Formula & Symmetry & Case & Functional & Remark & Calculated bandgap [eV] & observed \\
\hline
Rb4Ge(P2Se6)2 & Pca21 & on the r2SCAN+rVV10 structure & G0W0 from r2SCAN & - & 2.79 & Rb4Ge(P2Se6)2 (orthorhombic): band gap = 2.0 eV \\
gallium arsenide & - & at the r2SCAN geometry & G0W0 from r2SCAN & - & 1.51 & band gap = 1.35 eV (ZnS type, 298 K) \\
Na2Ti3O7 & P21/m & on the r2SCAN structure & HISS & - & 5.61 & optical gap = 3.7 eV (pristine, undoped, UV-vis diffuse reflectance) \\
CsCl-type CsAu & Pm-3m & on the r2SCAN structure & QSGW with the vertex & - & 2.84 & optical gap = 2.5 eV (strong excitonic absorption threshold, weaker absorption at lower energies, optical absorption) \\
boron antimonide & #216 & - & DFT (LDA) & - & 0.70 & - \\
spinel mercury chromium sulfide & - & - & PBE+U & - & 0.48 & optical gap = 1.4 eV (spinel, 298 K) \\
Bi$_2$Hg$_3$S$_2$Cl$_8$ & #12 & structure relaxed with r2SCAN+rVV10 & DFT-HSE06 & - & 4.04 & optical gap = 3.26 eV (at an unstated temperature, by optical measurement) \\
antifluorite K2Se & Fm-3m & on the r2SCAN+rVV10 structure & DFT-HSE06 & - & 3.05 & - \\
Sr$_4$V$_2$O$_4$(Se$_2$O$_5$)(SeO$_3$)$_4$ & #43 & - & r2SCAN0 & - & 5.24 & band gap = 2.66 eV (powder, UV-vis diffuse reflectance) \\
alpha-cesium antimony chloride & #150 & - & rVV10 & - & 2.28 & optical gap = 2.86 eV (single crystal, 295 K, UV-vis absorption edge) \\
CaFe2O4-type strontium indate & - & at the r2SCAN geometry & G0W0 from r2SCAN, plus r2SCAN's shift by spin-orbit coupling & - & 3.86 & band gap = 3.6 eV (tunnel structure) \\
CsTbCdSe3 & Cmcm & on the r2SCAN+rVV10 structure & DFT-HSE06 & 4f levels left out & 3.10 & band gap = 2.6 eV (single crystal, (001) face) \\